Computed values

ordered Cs0.5Na0.5AlBr4 (R-3)
functional: r2SCAN+rVV10
cell volume per atom: 32.2 A^3/atom

CsAlP2TeS6 (C2)
functional: r2SCAN+rVV10
cell volume per atom: 27.6 A^3/atom

Al8YZr3 (P3m1)
functional: DFT (r2SCAN)
cell volume per atom: 18.2 A^3/atom

LiPtRhSi (F-43m)
functional: DFT (r2SCAN)
cell volume per atom: 12.3 A^3/atom

Au6GaZn8 (R-3)
functional: DFT (r2SCAN)
cell volume per atom: 17.2 A^3/atom

F6MgMnZn (P-31c)
functional: r2SCAN+U
cell volume per atom: 11.7 A^3/atom

Fe4Ir5Ni (C2/m)
functional: DFT (r2SCAN)
cell volume per atom: 13.2 A^3/atom

Ba2In3Sr2 (R-3m)
functional: DFT (r2SCAN)
cell volume per atom: 40.8 A^3/atom

CoIrRh2 (I-4m2)
functional: DFT (r2SCAN)
cell volume per atom: 13.3 A^3/atom

Cu3F12PdTl2 (C2)
functional: DFT (r2SCAN)
cell volume per atom: 15.6 A^3/atom

C9H14F6N3P (P-1)
functional: r2SCAN+rVV10
cell volume per atom: 8.9 A^3/atom

Mg2PdAu4Zn (P4/mmm)
functional: DFT (r2SCAN)
cell volume per atom: 16.5 A^3/atom

Pa5Zr (C2/m)
functional: DFT (r2SCAN)
cell volume per atom: 24.2 A^3/atom

C6H12PN3S (R3m)
functional: r2SCAN+rVV10
cell volume per atom: 8.7 A^3/atom
expt.: volume 9.02 Å³/atom (diffraction)

AsClFeO2 (P21/m)
functional: r2SCAN+U
cell volume per atom: 15.2 A^3/atom

Sc4NiRh (C2/c)
functional: DFT (r2SCAN)
cell volume per atom: 19.9 A^3/atom

FeNi3 (R-3m)
functional: DFT (r2SCAN)
cell volume per atom: 10.8 A^3/atom
expt.: FeNi3 (Pm-3m): volume 11.14 Å³/atom (diffraction)

Ag4In2Sr3 (C2/m)
functional: DFT (r2SCAN)
cell volume per atom: 27.6 A^3/atom

Ba2Mg5Zn12 (R-3m)
functional: DFT (r2SCAN)
cell volume per atom: 19.8 A^3/atom

orthorhombic barium plutonate
functional: r2SCAN+U
cell volume per atom: 16.9 A^3/atom
expt.: volume 16.84 Å³/atom (diffraction)

AsIrSe (Pbca)
functional: DFT (r2SCAN)
cell volume per atom: 18.1 A^3/atom

ordered TaRuSb0.5As0.5 (Pm)
functional: DFT (r2SCAN)
cell volume per atom: 18.4 A^3/atom

Ga2S3 (P6122)
functional: DFT (r2SCAN)
cell volume per atom: 21.9 A^3/atom
expt.: Ga2S3 (Cc): volume 21.34 Å³/atom (294 K, diffraction)

Pd8CuAu3 (P1)
functional: DFT (r2SCAN)
cell volume per atom: 15.3 A^3/atom

CaVAsO6 (P-31c)
functional: DFT (r2SCAN)
cell volume per atom: 11.7 A^3/atom

ZrPt6Zn (P4/mmm)
functional: DFT (r2SCAN)
cell volume per atom: 15.5 A^3/atom

AuBaPRh (P4/nmm)
functional: DFT (r2SCAN)
cell volume per atom: 22.6 A^3/atom

Co8Fe4GaGe3 (R-3m)
functional: DFT (r2SCAN)
cell volume per atom: 11.5 A^3/atom

C3H4N6O4 (Pna21)
functional: r2SCAN+rVV10
cell volume per atom: 9.2 A^3/atom
expt.: volume 9.60 Å³/atom (150 K, diffraction)

Fe5Mn (Amm2)
functional: DFT (r2SCAN)
cell volume per atom: 12.6 A^3/atom

CuH4NSe4W (P1)
functional: r2SCAN+rVV10
cell volume per atom: 17.3 A^3/atom

Cs2CuHgF6 (I4/mmm)
functional: r2SCAN+U
cell volume per atom: 17.6 A^3/atom